DFT results

| crystal | space group | system | theory | result | lab value |
|---|---|---|---|---|---|
| ScInO3 | R32 | +1% biaxial strain in the (0001) plane | PBE | electron effective mass 0.33 m₀ | - |
| GeHfO3 | #38 | under 9 GPa | PBE | atomic volume 13.4 A^3/atom | - |
| GaInSc2O6 | #148 | R-3 site ordering, fraction of unlike pairs = 0% | PBEsol | computed band gap 3.66 eV | - |
| L12 AlNi3 | - | - | PBEsol | DOS near E_F (about ±0.2 eV) 0.895 states/eV per atom; mean Fermi speed 2.383 10⁵ m/s; spin polarisation near the Fermi level -39.42 %; largest atomic spin magnetic moment 0.240 Bohr magnetons | ordered moment = 0.075 μB (cubic Cu3Au type (L1_2), for Ni, magnetisation) |